Relaxed structures from a DFT study of Re on Sn's site in SnO2 (P42/mnm)

They can include metastable forms and reference structures, such as a clean host or a free molecule. Learned potentials proposed many of the starting structures, and made any amorphous part.

A periodic cell (O96ReSn47, charge +1, atomic moments summing to 1.9 μB), relaxed in r2SCAN:
144
Lattice="-9.5187 -9.5187 0 9.5187 -9.5187 0 0 -9.5187 9.6027" pbc="T T T"
O -1.455 -15.732 0
Sn -0.002 -14.271 0
O -3.305 -12.823 0
O 1.458 -12.827 0
O -6.213 -10.974 0
O -1.456 -10.975 0
O 3.309 -10.977 0
Sn -4.752 -9.521 0
Sn 0 -9.519 0
Sn 4.752 -9.516 0
O -8.134 -8.134 0
O -3.309 -8.06 0
O 1.456 -8.063 0
O 6.213 -8.064 0
O -6.237 -6.237 0
O -1.458 -6.21 0
O 3.305 -6.214 0
Sn -4.759 -4.76 0
Sn 0.002 -4.767 0
Sn 4.759 -4.759 0
O -3.282 -3.282 0
O 1.455 -3.306 0
O -1.385 -1.385 0
Re 0 0 0
O -0.901 -18.137 1.527
O -8.617 -10.421 1.532
Sn 2.382 -16.656 1.612
Sn -2.389 -16.648 1.592
O -3.836 -15.201 1.601
O 0.919 -15.223 1.591
O -5.683 -13.355 1.601
O -0.923 -13.357 1.603
O 3.837 -13.356 1.596
Sn -7.13 -11.907 1.593
Sn -2.38 -11.899 1.6
Sn 2.379 -11.897 1.6
Sn 7.138 -11.901 1.612
O -3.838 -10.442 1.603
O 0.925 -10.444 1.601
O 5.704 -10.438 1.591
O -5.703 -8.6 1.591
O -0.925 -8.594 1.601
O 3.838 -8.595 1.603
Sn -2.379 -7.14 1.6
Sn 2.38 -7.139 1.6
O -3.837 -5.681 1.596
O 0.924 -5.681 1.603
O -0.919 -3.816 1.591
O -1.448 -20.485 3.192
Sn 0.001 -19.039 3.208
O -3.284 -17.596 3.19
O 1.447 -17.589 3.192
O -1.441 -15.754 3.189
O -6.214 -15.733 3.2
O 3.302 -15.735 3.204
Sn -4.759 -14.278 3.202
Sn 0.003 -14.282 3.2
Sn 4.759 -14.278 3.202
O -8.077 -12.804 3.191
O -3.305 -12.823 3.2
O 1.458 -12.827 3.201
O 6.217 -12.821 3.204
O -6.234 -10.96 3.19
O -1.454 -10.973 3.201
O 3.309 -10.977 3.201
Sn -4.763 -9.516 3.2
Sn 0 -9.519 3.199
Sn 4.763 -9.522 3.2
O -3.309 -8.06 3.201
O 1.454 -8.065 3.201
O -1.458 -6.21 3.201
Sn -0.003 -4.756 3.2
Sn -2.379 -21.416 4.807
O 0.925 -19.963 4.797
O -0.925 -18.113 4.796
O 3.834 -18.113 4.803
Sn -2.38 -16.658 4.8
Sn 2.379 -16.658 4.807
O -3.833 -15.204 4.8
O 0.925 -15.203 4.803
O 5.685 -15.203 4.802
O -5.685 -13.353 4.801
O -0.925 -13.354 4.8
O 3.833 -13.352 4.803
O 8.594 -13.353 4.803
Sn -7.138 -11.899 4.801
Sn -2.379 -11.898 4.796
Sn 2.38 -11.898 4.803
O -3.834 -10.444 4.8
O 0.925 -10.443 4.807
O 5.684 -10.444 4.803
O -0.925 -8.594 4.806
O 3.835 -8.594 4.8
Sn -2.38 -7.139 4.802
Sn 2.379 -7.14 4.796
O 0.925 -5.684 4.8
Sn 0.003 -23.8 6.402
O 1.458 -22.346 6.402
O -1.454 -20.492 6.402
O 3.309 -20.496 6.402
Sn -4.763 -19.034 6.403
Sn 0 -19.038 6.404
Sn 4.762 -19.04 6.402
O -3.309 -17.579 6.402
O 1.454 -17.583 6.402
O 6.234 -17.596 6.413
O 8.077 -15.753 6.412
O -6.216 -15.736 6.399
O -1.458 -15.729 6.402
O 3.305 -15.733 6.403
Sn -4.759 -14.278 6.401
Sn -0.003 -14.275 6.403
Sn 4.76 -14.278 6.401
O -3.302 -12.821 6.399
O 1.441 -12.802 6.414
O 6.214 -12.823 6.403
O -1.448 -10.967 6.411
O 3.284 -10.96 6.413
Sn -0.001 -9.518 6.395
O 1.448 -8.071 6.41
O 0.919 -24.741 8.012
O -0.924 -22.876 8
O 3.837 -22.875 8.007
Sn -2.38 -21.417 8.003
Sn 2.379 -21.416 8.003
O -3.838 -19.961 8
O 0.925 -19.962 8.002
O 5.703 -19.956 8.012
O -5.704 -18.119 8.012
O -0.925 -18.113 8.002
O 3.838 -18.114 8
Sn -7.137 -16.655 7.991
Sn -2.379 -16.659 8.003
Sn 2.38 -16.658 8.003
Sn 7.13 -16.649 8.01
O -3.837 -15.2 8.007
O 0.923 -15.199 8
O 5.683 -15.201 8.002
O 3.836 -13.355 8.002
O -0.919 -13.334 8.012
Sn -2.382 -11.9 7.991
Sn 2.389 -11.908 8.011
O 8.617 -18.135 8.072
O 0.901 -10.419 8.076

A periodic cell (O96ReSn47, charge +2, atomic moments summing to 1 μB), relaxed in r2SCAN:
144
Lattice="-9.5187 -9.5187 0 9.5187 -9.5187 0 0 -9.5187 9.6027" pbc="T T T"
O -1.446 -15.744 0
Sn 0 -14.269 0
O -3.306 -12.825 0
O 1.464 -12.834 0
O -6.225 -10.965 0
O -1.457 -10.976 0
O 3.315 -10.983 0
Sn -4.75 -9.519 0
Sn 0 -9.519 0
Sn 4.75 -9.519 0
O -8.17 -8.17 0
O -3.315 -8.055 0
O 1.457 -8.061 0
O 6.225 -8.072 0
O -6.247 -6.247 0
O -1.464 -6.204 0
O 3.306 -6.213 0
Sn -4.759 -4.759 0
Sn 0 -4.769 0
Sn 4.759 -4.759 0
O -3.272 -3.271 0
O 1.446 -3.294 0
O -1.349 -1.349 0
Re 0 0 0
O -0.883 -18.156 1.495
O -8.637 -10.402 1.494
Sn -2.401 -16.636 1.591
Sn 2.398 -16.64 1.627
O -3.839 -15.198 1.6
O 0.918 -15.238 1.586
O -5.68 -13.358 1.6
O -0.924 -13.364 1.603
O 3.84 -13.359 1.595
Sn -7.118 -11.92 1.591
Sn -2.381 -11.9 1.597
Sn 2.38 -11.898 1.6
Sn 7.122 -11.916 1.627
O -3.845 -10.443 1.603
O 0.926 -10.445 1.598
O 5.719 -10.437 1.586
O -5.719 -8.601 1.586
O -0.926 -8.593 1.598
O 3.846 -8.595 1.603
Sn -2.38 -7.139 1.599
Sn 2.381 -7.137 1.597
O -3.84 -5.678 1.595
O 0.924 -5.673 1.603
O -0.918 -3.8 1.586
O -1.443 -20.48 3.182
Sn 0 -19.037 3.232
O -3.27 -17.605 3.183
O 1.443 -17.595 3.181
O -1.431 -15.767 3.183
O -6.214 -15.733 3.197
O 3.303 -15.735 3.216
Sn -4.759 -14.278 3.203
Sn 0.005 -14.283 3.2
Sn 4.76 -14.278 3.205
O -8.087 -12.789 3.183
O -3.305 -12.823 3.197
O 1.461 -12.831 3.2
O 6.216 -12.821 3.216
O -6.249 -10.95 3.183
O -1.454 -10.973 3.197
O 3.312 -10.98 3.2
Sn -4.765 -9.514 3.2
Sn 0 -9.519 3.189
Sn 4.764 -9.524 3.2
O -3.313 -8.058 3.2
O 1.454 -8.065 3.197
O -1.461 -6.206 3.2
Sn -0.005 -4.754 3.2
O -0.924 -22.87 4.804
Sn -2.377 -21.414 4.815
O -3.832 -19.962 4.804
O 0.926 -19.963 4.802
O -0.926 -18.112 4.802
O 3.832 -18.114 4.804
Sn -2.381 -16.656 4.801
Sn 2.377 -16.66 4.815
Sn 7.138 -16.656 4.801
O -3.833 -15.204 4.798
O 0.924 -15.205 4.804
O 5.686 -15.204 4.805
O -5.686 -13.352 4.798
O -0.924 -13.351 4.799
O 3.833 -13.352 4.805
Sn -7.138 -11.9 4.801
Sn -2.377 -11.896 4.788
Sn 2.381 -11.9 4.801
O -3.832 -10.442 4.799
O 0.926 -10.444 4.801
O -0.926 -8.593 4.8
O 3.832 -8.595 4.799
Sn 2.377 -7.142 4.787
O 0.924 -5.686 4.798
Sn 0.005 -23.802 6.402
O 1.461 -22.35 6.402
O -1.454 -20.491 6.405
O 3.313 -20.498 6.402
Sn -4.764 -19.032 6.402
Sn 0 -19.037 6.413
Sn 4.764 -19.042 6.402
O -3.313 -17.576 6.403
O 1.454 -17.584 6.405
O 6.249 -17.606 6.42
O 8.087 -15.767 6.42
O -6.216 -15.735 6.387
O -1.461 -15.725 6.402
O 3.305 -15.733 6.406
Sn -4.759 -14.278 6.397
Sn -0.005 -14.273 6.402
Sn 4.759 -14.278 6.399
O -3.303 -12.821 6.387
O 1.431 -12.789 6.42
O 6.214 -12.824 6.406
O -1.442 -10.961 6.421
O 3.27 -10.951 6.42
Sn 0 -9.519 6.371
O 1.443 -8.076 6.421
O 0.918 -24.756 8.016
O -0.924 -22.883 8
O 3.84 -22.878 8.008
Sn -2.381 -21.419 8.005
Sn 2.38 -21.417 8.003
O -3.846 -19.962 7.999
O 0.926 -19.963 8.004
O 5.719 -19.955 8.016
O -5.719 -18.119 8.016
O -0.926 -18.111 8.005
O 3.845 -18.113 8
Sn -2.38 -16.658 8.003
Sn 2.381 -16.656 8.005
Sn -7.121 -16.64 7.975
Sn 7.118 -16.636 8.012
O -3.84 -15.197 8.008
O 0.924 -15.192 8
O 5.68 -15.198 8.002
O 3.839 -13.358 8.002
O -0.918 -13.318 8.016
Sn -2.397 -11.916 7.976
Sn 2.401 -11.92 8.012
O 8.637 -18.155 8.108
O 0.883 -10.4 8.108

A periodic cell (O48ReSn23, charge +3), relaxed in HSE06:
72
Lattice="9.5187 0 0 0 9.5187 0 0 0 9.6027" pbc="T T T"
O 8.641 0.877 1.382
O 0.877 8.643 1.387
O 3.809 0.911 1.589
Sn 2.401 2.401 1.616
Sn 7.085 2.434 1.588
O 0.913 3.81 1.589
O 5.659 3.861 1.6
O 3.861 5.657 1.599
O 8.608 5.709 1.589
Sn 2.435 7.084 1.588
Sn 7.121 7.12 1.615
O 5.71 8.608 1.589
Sn 0.001 0 3.235
Sn 4.76 0 3.195
O 1.421 1.421 3.156
O 6.256 1.435 3.175
O 3.292 3.29 3.213
O 8.085 3.262 3.175
Sn 0.001 4.759 3.195
Sn 4.761 4.76 3.216
O 6.23 6.229 3.213
O 1.437 6.255 3.175
O 3.264 8.082 3.175
O 8.099 8.099 3.156
O 3.826 0.916 4.8
O 8.597 0.923 4.801
Sn 2.369 2.368 4.8
Sn 7.136 2.384 4.8
O 0.917 3.826 4.8
O 5.687 3.834 4.799
O 3.834 5.686 4.8
O 8.603 5.692 4.8
Sn 2.384 7.136 4.8
Sn 7.151 7.15 4.8
O 0.924 8.597 4.801
O 5.694 8.602 4.8
Sn 0 0.002 6.37
Sn 4.76 0 6.405
O 1.423 1.421 6.442
O 6.255 1.437 6.424
O 3.292 3.291 6.386
O 8.083 3.264 6.424
Sn 0.001 4.759 6.405
Sn 4.761 4.76 6.384
O 6.23 6.229 6.387
O 1.436 6.255 6.425
O 3.264 8.084 6.425
O 8.1 8.097 6.442
O 3.81 0.911 8.011
Sn 2.401 2.4 7.983
Sn 7.087 2.433 8.012
O 0.912 3.809 8.011
O 5.66 3.86 8
O 3.861 5.658 8
O 8.608 5.709 8.011
Sn 2.435 7.085 8.011
Sn 7.121 7.12 7.984
O 5.711 8.608 8.011
O 8.644 0.875 8.208
O 0.879 8.641 8.216
Re 0.002 0 9.601
Sn 4.76 0 9.601
O 1.342 1.343 9.602
O 6.208 1.476 9.601
O 3.272 3.27 9.601
O 8.045 3.311 9.601
Sn 0.001 4.759 9.601
Sn 4.761 4.76 9.601
O 1.476 6.207 9.601
O 6.249 6.248 9.601
O 3.312 8.043 9.601
O 8.176 8.175 9.601

A periodic cell (O48ReSn23, charge +2, net moment 1 μB), relaxed in HSE06 with forces of up to 0.29 eV/Å left:
72
Lattice="9.5187 0 0 0 9.5187 0 0 0 9.6027" pbc="T T T"
O 8.646 0.873 1.471
O 0.874 8.646 1.472
O 3.811 0.911 1.588
Sn 2.392 2.391 1.625
Sn 7.119 2.4 1.59
O 0.912 3.811 1.588
O 5.672 3.848 1.592
O 3.849 5.671 1.592
O 8.609 5.709 1.588
Sn 2.402 7.118 1.59
Sn 7.129 7.128 1.624
O 5.709 8.608 1.588
Sn 0.001 0 3.216
Sn 4.76 0 3.197
O 1.443 1.442 3.182
O 6.247 1.438 3.181
O 3.3 3.299 3.208
O 8.082 3.272 3.18
Sn 0.001 4.759 3.197
Sn 4.76 4.76 3.207
O 1.44 6.246 3.18
O 6.22 6.22 3.207
O 3.274 8.08 3.18
O 8.077 8.077 3.182
O 3.84 0.924 4.8
O 8.599 0.921 4.8
Sn 2.375 2.374 4.8
Sn 7.139 2.381 4.8
O 0.925 3.839 4.8
O 5.687 3.834 4.8
O 3.834 5.686 4.8
O 8.595 5.679 4.8
Sn 2.382 7.138 4.8
Sn 7.145 7.145 4.8
O 0.922 8.598 4.8
O 5.681 8.595 4.8
Sn 0.001 0 6.384
Sn 4.76 0 6.403
O 1.443 1.442 6.418
O 6.247 1.439 6.419
O 3.3 3.299 6.392
O 8.081 3.273 6.419
Sn 0.001 4.759 6.403
Sn 4.76 4.759 6.392
O 1.439 6.247 6.419
O 6.22 6.22 6.393
O 3.273 8.081 6.419
O 8.078 8.076 6.418
O 3.811 0.911 8.012
Sn 2.392 2.391 7.975
Sn 7.119 2.4 8.01
O 0.912 3.81 8.012
O 5.672 3.848 8.008
O 3.848 5.671 8.007
O 8.609 5.708 8.012
Sn 2.401 7.118 8.01
Sn 7.129 7.128 7.975
O 5.71 8.608 8.012
O 8.646 0.873 8.127
O 0.874 8.646 8.128
Re 0.001 0 9.601
Sn 4.76 0 9.601
O 1.334 1.333 9.601
O 6.218 1.462 9.601
O 3.264 3.263 9.601
O 8.058 3.301 9.601
Sn 0.001 4.759 9.601
Sn 4.76 4.76 9.601
O 1.462 6.217 9.601
O 6.256 6.256 9.601
O 3.302 8.057 9.601
O 8.186 8.185 9.601

A periodic cell (O48ReSn23, charge +1, net moment 2 μB), relaxed in HSE06 with forces of up to 0.21 eV/Å left:
72
Lattice="9.5187 0 0 0 9.5187 0 0 0 9.6027" pbc="T T T"
O 8.627 0.892 1.512
O 0.897 8.623 1.521
O 3.82 0.912 1.592
Sn 2.38 2.377 1.61
Sn 7.133 2.387 1.591
O 0.913 3.818 1.591
O 5.678 3.842 1.593
O 3.842 5.677 1.593
O 8.607 5.699 1.592
Sn 2.387 7.133 1.593
Sn 7.143 7.141 1.61
O 5.702 8.606 1.591
Sn 4.761 -0.001 3.196
O 1.45 1.45 3.193
O 6.237 1.445 3.187
O 3.3 3.299 3.2
O 8.075 3.282 3.187
Sn 0.002 4.758 3.196
Sn 4.76 4.76 3.2
O 1.447 6.234 3.189
O 6.221 6.22 3.2
O 3.286 8.072 3.189
O 8.07 8.07 3.193
Sn 0.003 9.517 3.201
O 3.842 0.925 4.799
O 8.6 0.92 4.798
Sn 2.381 2.38 4.8
Sn 7.14 2.379 4.799
O 0.926 3.842 4.8
O 5.684 3.836 4.799
O 3.836 5.683 4.8
O 8.595 5.677 4.799
Sn 2.38 7.139 4.801
Sn 7.14 7.139 4.8
O 0.921 8.599 4.802
O 5.678 8.594 4.8
Sn 4.76 0.001 6.403
Sn 9.518 0.002 6.398
O 1.451 1.449 6.407
O 6.235 1.447 6.41
O 3.3 3.299 6.4
O 8.073 3.285 6.41
Sn 0 4.76 6.404
Sn 4.761 4.759 6.399
O 1.446 6.236 6.412
O 6.221 6.22 6.4
O 3.284 8.073 6.412
O 8.071 8.069 6.407
O 3.819 0.912 8.008
Sn 2.378 2.378 7.99
Sn 7.134 2.386 8.007
O 0.913 3.82 8.008
O 5.678 3.842 8.007
O 3.843 5.676 8.006
O 8.607 5.701 8.008
Sn 2.388 7.132 8.008
Sn 7.141 7.142 7.99
O 5.7 8.607 8.008
O 8.624 0.896 8.079
O 0.893 8.626 8.088
Re 0.001 0 9.601
Sn 4.76 0 9.601
O 1.375 1.374 9.601
O 6.213 1.463 9.6
O 3.275 3.274 9.601
O 8.057 3.306 9.601
Sn 0.001 4.759 9.601
Sn 4.76 4.76 9.601
O 1.464 6.213 9.601
O 6.246 6.245 9.601
O 3.307 8.055 9.601
O 8.146 8.145 9.601

A periodic cell (O48ReSn23, net moment 3 μB), relaxed in HSE06:
72
Lattice="9.5187 0 0 0 9.5187 0 0 0 9.6027" pbc="T T T"
O 3.84 0.924 1.591
O 8.619 0.909 1.565
Sn 2.377 2.376 1.589
Sn 7.152 2.377 1.586
O 0.925 3.84 1.591
O 5.688 3.841 1.59
O 3.841 5.688 1.59
O 8.604 5.688 1.591
Sn 2.377 7.152 1.586
Sn 7.153 7.152 1.589
O 0.91 8.619 1.565
O 5.689 8.604 1.591
Sn 0.005 0.005 3.191
Sn 4.765 0.005 3.191
O 1.463 1.463 3.195
O 6.231 1.457 3.189
O 3.306 3.305 3.188
O 8.072 3.297 3.188
Sn 0.005 4.764 3.191
Sn 4.765 4.764 3.189
O 1.457 6.231 3.188
O 6.224 6.223 3.188
O 3.297 8.072 3.188
O 8.066 8.066 3.195
O 3.849 0.931 4.793
O 8.603 0.926 4.793
Sn 2.388 2.388 4.792
Sn 7.145 2.384 4.793
O 0.931 3.848 4.793
O 5.687 3.842 4.793
O 3.842 5.687 4.793
O 8.598 5.68 4.793
Sn 2.384 7.145 4.792
Sn 7.141 7.141 4.793
O 0.926 8.602 4.793
O 5.68 8.597 4.793
Sn 0.005 0.005 6.394
Sn 4.765 0.005 6.394
O 1.463 1.463 6.391
O 6.232 1.457 6.397
O 3.305 3.305 6.397
O 8.072 3.297 6.397
Sn 0.005 4.764 6.394
Sn 4.764 4.764 6.396
O 1.457 6.231 6.397
O 6.224 6.223 6.398
O 3.298 8.071 6.397
O 8.066 8.066 6.391
O 3.841 0.924 7.994
O 8.619 0.909 8.02
Sn 2.377 2.376 7.997
Sn 7.152 2.377 8
O 0.925 3.84 7.994
O 5.688 3.84 7.996
O 3.841 5.688 7.995
O 8.604 5.688 7.994
Sn 2.377 7.152 7.999
Sn 7.153 7.152 7.997
O 0.91 8.619 8.02
O 5.689 8.604 7.994
Re 0.005 0.005 9.594
Sn 4.765 0.005 9.594
O 1.442 1.442 9.594
O 6.22 1.464 9.594
O 3.3 3.299 9.594
O 8.065 3.309 9.594
Sn 0.005 4.764 9.594
Sn 4.765 4.764 9.594
O 1.464 6.219 9.594
O 6.229 6.229 9.594
O 3.309 8.065 9.594
O 8.087 8.087 9.594

A periodic cell (O48ReSn23, charge +1), relaxed in HSE06 with forces of up to 0.16 eV/Å left:
72
Lattice="9.5187 0 0 0 9.5187 0 0 0 9.6027" pbc="T T T"
O 8.642 0.887 1.529
O 0.887 8.641 1.528
O 3.817 0.915 1.583
Sn 2.385 2.385 1.614
Sn 7.149 2.38 1.584
O 0.914 3.817 1.583
O 5.685 3.843 1.581
O 3.844 5.685 1.58
O 8.614 5.712 1.583
Sn 2.381 7.149 1.584
Sn 7.144 7.144 1.614
O 5.711 8.614 1.583
Sn 0.006 0.005 3.201
Sn 4.765 0.005 3.192
O 1.464 1.464 3.191
O 6.239 1.45 3.181
O 3.309 3.309 3.193
O 8.078 3.291 3.182
Sn 0.005 4.764 3.191
Sn 4.764 4.764 3.189
O 1.451 6.238 3.181
O 6.22 6.219 3.193
O 3.291 8.078 3.182
O 8.065 8.066 3.191
O 3.851 0.935 4.792
O 8.602 0.927 4.792
Sn 2.389 2.389 4.793
Sn 7.143 2.386 4.794
O 5.687 3.841 4.793
O 0.935 3.851 4.792
O 3.842 5.687 4.792
O 8.594 5.677 4.792
Sn 2.387 7.143 4.793
Sn 7.14 7.14 4.793
O 0.927 8.601 4.792
O 5.677 8.593 4.793
Sn 0.005 0.005 6.383
Sn 4.765 0.005 6.393
O 1.464 1.463 6.396
O 6.238 1.45 6.404
O 3.309 3.309 6.393
O 8.078 3.292 6.404
Sn 0.006 4.764 6.393
Sn 4.764 4.764 6.396
O 1.451 6.237 6.404
O 6.22 6.219 6.393
O 3.291 8.079 6.404
O 8.066 8.065 6.395
O 3.818 0.914 8.003
Sn 2.386 2.385 7.972
Sn 7.149 2.38 8
O 0.914 3.817 8.003
O 5.685 3.844 8.006
O 3.844 5.685 8.005
O 8.616 5.711 8.003
Sn 2.38 7.149 8
Sn 7.144 7.143 7.971
O 5.711 8.615 8.003
O 8.641 0.887 8.056
O 0.886 8.641 8.057
Re 0.005 0.006 9.594
Sn 4.764 0.005 9.595
O 1.346 1.345 9.594
O 6.221 1.463 9.593
O 3.266 3.266 9.594
O 8.065 3.308 9.593
Sn 0.005 4.764 9.595
Sn 4.765 4.764 9.595
O 1.464 6.22 9.593
O 6.263 6.262 9.594
O 3.308 8.065 9.593
O 8.183 8.183 9.594

A periodic cell (O48ReSn23, net moment 1 μB), relaxed in HSE06 with forces of up to 0.18 eV/Å left:
72
Lattice="9.5187 0 0 0 9.5187 0 0 0 9.6027" pbc="T T T"
O 3.831 0.918 1.589
O 8.624 0.907 1.574
Sn 2.377 2.377 1.596
Sn 7.156 2.374 1.588
O 0.918 3.831 1.589
O 5.689 3.839 1.584
O 3.84 5.689 1.584
O 8.611 5.697 1.589
Sn 2.373 7.155 1.588
Sn 7.153 7.152 1.596
O 0.906 8.62 1.575
O 5.699 8.611 1.589
Sn 0.006 0.004 3.197
Sn 4.765 0.005 3.192
O 1.468 1.467 3.199
O 6.229 1.457 3.189
O 3.308 3.308 3.188
O 8.072 3.3 3.19
Sn 0.006 4.764 3.192
Sn 4.764 4.764 3.183
O 1.458 6.228 3.19
O 6.22 6.221 3.188
O 3.3 8.071 3.19
O 8.061 8.062 3.199
O 3.852 0.934 4.792
O 8.599 0.929 4.792
Sn 2.394 2.394 4.794
Sn 7.141 2.388 4.794
O 5.684 3.844 4.792
O 0.934 3.851 4.792
O 3.845 5.684 4.793
O 8.594 5.677 4.792
Sn 2.388 7.141 4.793
Sn 7.135 7.135 4.793
O 0.93 8.599 4.792
O 5.677 8.594 4.793
Sn 0.005 0.005 6.387
Sn 4.764 0.005 6.393
O 1.468 1.466 6.387
O 6.228 1.456 6.396
O 3.309 3.308 6.398
O 8.072 3.301 6.396
Sn 0.006 4.764 6.392
Sn 4.764 4.764 6.402
O 1.457 6.228 6.396
O 6.22 6.22 6.398
O 3.301 8.072 6.396
O 8.062 8.061 6.387
O 3.831 0.917 7.997
O 8.623 0.907 8.01
Sn 2.377 2.377 7.989
Sn 7.156 2.374 7.996
O 0.918 3.832 7.997
O 5.689 3.84 8.002
O 3.841 5.688 8.002
O 8.611 5.697 7.997
Sn 2.374 7.155 7.996
Sn 7.152 7.151 7.989
O 0.904 8.621 8.011
O 5.698 8.611 7.997
Re 0.006 0.006 9.594
Sn 4.764 0.005 9.595
O 1.411 1.414 9.594
O 6.219 1.465 9.593
O 3.286 3.285 9.594
O 8.064 3.31 9.593
Sn 0.005 4.764 9.595
Sn 4.765 4.764 9.595
O 1.465 6.218 9.593
O 6.243 6.243 9.594
O 3.31 8.063 9.593
O 8.118 8.114 9.594

A periodic cell (O48ReSn23, charge +3), relaxed in DD-RSH-CAM with forces of up to 0.15 eV/Å left:
72
Lattice="9.5187 0 0 0 9.5187 0 0 0 9.6027" pbc="T T T"
O 8.646 0.872 1.373
O 0.872 8.647 1.378
O 3.812 0.91 1.589
Sn 2.398 2.397 1.617
Sn 7.079 2.44 1.587
O 0.911 3.813 1.59
O 5.655 3.865 1.599
O 3.865 5.654 1.598
O 8.61 5.706 1.589
Sn 2.441 7.078 1.587
Sn 7.124 7.123 1.616
O 5.707 8.609 1.59
Sn 0.001 0 3.237
Sn 4.76 0 3.195
O 1.421 1.421 3.159
O 6.254 1.443 3.174
O 3.288 3.287 3.212
O 8.077 3.264 3.174
Sn 0.001 4.759 3.194
Sn 4.761 4.76 3.216
O 6.233 6.233 3.211
O 1.444 6.253 3.174
O 3.266 8.075 3.174
O 8.099 8.099 3.16
O 3.828 0.913 4.8
O 8.599 0.921 4.801
Sn 2.372 2.371 4.8
Sn 7.135 2.384 4.8
O 0.914 3.828 4.8
O 5.684 3.837 4.799
O 3.837 5.683 4.8
O 8.606 5.691 4.8
Sn 2.384 7.135 4.801
Sn 7.149 7.148 4.8
O 0.921 8.599 4.802
O 5.692 8.605 4.8
Sn -0.001 0.002 6.368
Sn 4.76 0 6.405
O 1.423 1.421 6.439
O 6.253 1.444 6.425
O 3.289 3.288 6.388
O 8.076 3.266 6.425
Sn 0.001 4.759 6.405
Sn 4.761 4.76 6.384
O 6.233 6.232 6.389
O 1.444 6.253 6.426
O 3.266 8.075 6.426
O 8.099 8.097 6.439
O 3.813 0.91 8.01
Sn 2.398 2.397 7.982
Sn 7.081 2.438 8.013
O 0.911 3.812 8.01
O 5.656 3.864 8.001
O 3.865 5.654 8.001
O 8.61 5.706 8.01
Sn 2.44 7.079 8.013
Sn 7.125 7.124 7.983
O 5.707 8.609 8.01
O 8.649 0.87 8.217
O 0.874 8.645 8.226
Re 0.002 0 9.601
Sn 4.76 0 9.601
O 1.336 1.336 9.602
O 6.206 1.483 9.601
O 3.264 3.263 9.601
O 8.037 3.312 9.601
Sn 0.001 4.759 9.601
Sn 4.761 4.76 9.601
O 1.484 6.205 9.601
O 6.256 6.256 9.601
O 3.314 8.036 9.602
O 8.182 8.181 9.601

A periodic cell (O48ReSn23, charge +2, net moment 1 μB), relaxed in DD-RSH-CAM:
72
Lattice="9.5187 0 0 0 9.5187 0 0 0 9.6027" pbc="T T T"
O 8.646 0.873 1.478
O 0.874 8.646 1.478
O 3.815 0.909 1.59
Sn 2.393 2.393 1.628
Sn 7.115 2.405 1.586
O 0.911 3.815 1.59
O 5.668 3.852 1.591
O 3.853 5.666 1.591
O 8.61 5.705 1.59
Sn 2.406 7.114 1.586
Sn 7.127 7.127 1.627
O 5.705 8.609 1.59
Sn 0.001 0 3.216
Sn 4.76 0 3.199
O 1.446 1.446 3.183
O 6.246 1.446 3.18
O 3.298 3.297 3.209
O 8.074 3.274 3.18
Sn 0.001 4.76 3.199
Sn 4.761 4.76 3.207
O 1.447 6.245 3.18
O 6.222 6.222 3.208
O 3.275 8.072 3.18
O 8.074 8.074 3.183
O 3.84 0.921 4.8
O 8.6 0.919 4.8
Sn 2.378 2.377 4.8
Sn 7.138 2.381 4.8
O 0.922 3.839 4.8
O 5.684 3.836 4.8
O 3.837 5.683 4.8
O 8.598 5.679 4.8
Sn 2.382 7.138 4.8
Sn 7.143 7.142 4.8
O 0.92 8.6 4.8
O 5.68 8.597 4.8
Sn 0.001 0 6.384
Sn 4.76 0 6.401
O 1.446 1.445 6.417
O 6.245 1.446 6.42
O 3.298 3.297 6.391
O 8.074 3.274 6.42
Sn 0.001 4.76 6.401
Sn 4.761 4.76 6.392
O 1.446 6.245 6.42
O 6.223 6.222 6.391
O 3.275 8.073 6.42
O 8.075 8.073 6.417
O 3.815 0.909 8.009
Sn 2.394 2.393 7.972
Sn 7.115 2.405 8.013
O 0.911 3.814 8.01
O 5.668 3.852 8.009
O 3.853 5.667 8.008
O 8.61 5.704 8.009
Sn 2.405 7.114 8.013
Sn 7.128 7.126 7.972
O 5.706 8.609 8.009
O 8.647 0.873 8.121
O 0.874 8.646 8.122
Re 0.001 0 9.601
Sn 4.76 0 9.601
O 1.329 1.328 9.601
O 6.216 1.466 9.601
O 3.255 3.254 9.601
O 8.053 3.304 9.601
Sn 0.001 4.76 9.601
Sn 4.761 4.76 9.601
O 1.467 6.215 9.601
O 6.265 6.264 9.601
O 3.305 8.052 9.601
O 8.191 8.19 9.601
